Computed values

Calculations on the hafnium zirconium carbide Hf₄ZrC₅ (I4/m, No. 87) with r²SCAN+rVV10 yield a volume of 12.5 Å³ per atom. With r²SCAN+rVV10, we obtain for Mg2CdZnS4 (Pmn21) a calculated Eg (direct) of 2.98 eV. Calculations on MnPt₇ intermetallic (Fm-3m, No. 225) with r2SCAN yield a highest magnetic moment on any atom of 4.21 μ_B, a μ0M of 0.00 T, a magnitude of the spin polarization at the Fermi level of 0.00 % and a FM stabilisation energy against the most favourable competing order of -45 meV per magnetic atom. Calculations on CuAl₂AsSe₂ (I-4m2, No. 119) with HSE06 yield a calculated Eg (direct) of 1.83 eV, a density of 4.36 g cm⁻³ and an energy relative to the most stable decomposition products of 15 meV per atom. Calculations on alpha-MoGe₂ with G0W0@r²SCAN yield a hot-electron lifetime at 2 eV (G0W0) of 14.2 fs, an electron inelastic mean free path λ at 2 eV in the G0W0 approximation of 4.2 nm, an electron inelastic mean free path λ at 5 eV in the G0W0 approximation of 1.1 nm, a G0W0 quasiparticle lifetime of holes 2 eV below the Fermi level of 13.1 fs and an inelastic mean free path (IMFP) of 2 eV holes from G₀W₀ of 3.0 nm. Calculations on pseudobrookite-type Sc₂TiO₅ (temperature: 300) with HSE06 yield a HSE06 lattice thermal conductivity κ_lat in the c direction at 300 K from the phonon Boltzmann equation of 9.74 W m-1 K-1. Calculations on a (111) slab of PdAg₇ intermetallic (Fm-3m, No. 225) with r2SCAN yield a surface energy σ of 0.99 J m⁻². With r2SCAN, we obtain for a (10-12) slab of Gd₂Ru₃Al intermetallic (P6₃/mmc, No. 194) a workfunction of 3.14 eV. Calculations on Nb₄Ni₃ intermetallic (P6/mmm, No. 191) with r2SCAN yield a volume of 14.6 Å³ per atom. Calculations on the aluminum tantalum oxide AlTaO₄ (C2/m, No. 12) (temperature: 300) with r2SCAN yield a lattice thermal conductivity along the most conductive direction at 300 K (r2SCAN) of 22.99 W m-1 K-1, a Tr(κL)/3 of the isotopically pure material at 300 K (BTE, r2SCAN functional) of 17.54 W m-1 K-1, a four-phonon contribution to the total scattering rate of heat-carrying phonons at 300 K (BTE, r2SCAN) of 3.3 %, a mean free path above which phonons carry half of the heat at 300 K (Boltzmann transport, r²SCAN) of 104.2 nm, a κ_lat along the a axis at 300 K from the phonon Boltzmann equation in r2SCAN of 14.69 W m-1 K-1 and a κph(300 K) parallel to b from the Peierls–Boltzmann equation at the r²SCAN level of 22.99 W m-1 K-1. Experimentally, it has a thermal conductivity of 3.9 W/(m K) (polycrystal, 94.5% dense, 298 K, laser flash with DSC heat capacity). With r²SCAN+rVV10, we obtain for NaSr₃SbO₆ (R-3c, No. 167) a calculated Eg of 3.79 eV. Calculations on SrCu3Mn4O12 (Im-3) with r²SCAN+U yield a highest magnetic moment on any atom of 2.61 μ_B, a μ0M of 0.55 T and a FM stabilisation energy against the most favourable competing order of -60 meV per magnetic atom. Calculations on the tantalum cobalt silicide Ta₆Co₁₆Si₇ (Fm-3m, No. 225) with r²SCAN, with independent particles yield a film k at 365 nm of 2.93 and an index of refraction of the film at 365 nm of 2.41. Calculations on langasite-type Sr₃Al₃TaSi₂O₁₄ with r²SCANh yield a magnetic moment per atom of 0.00 μB per atom. Calculations on the barium magnesium germanide BaMgGe (P4/nmm, No. 129) with r2SCAN yield an E_f of -0.63 eV/atom. With Boltzmann equation in r²SCAN, we obtain for Be₂SnSiAs₄ (I-4, No. 82) a coherence fraction κC/(κP + κC) at 300 K from r2SCAN BTE calculations of 0.12 %, a κph anisotropy ratio (max/min, 300 K, r2SCAN-BTE) of 1.22, a lowest directional κL at 300 K (r2SCAN, phonon BTE) of 30.19 W m-1 K-1, an average phonon broadening relative to mode frequency at 300 K from the BTE with the r2SCAN functional of 0.34 % and a κl,avg (300 K, phonon BTE, r2SCAN) of 34.70 W m-1 K-1.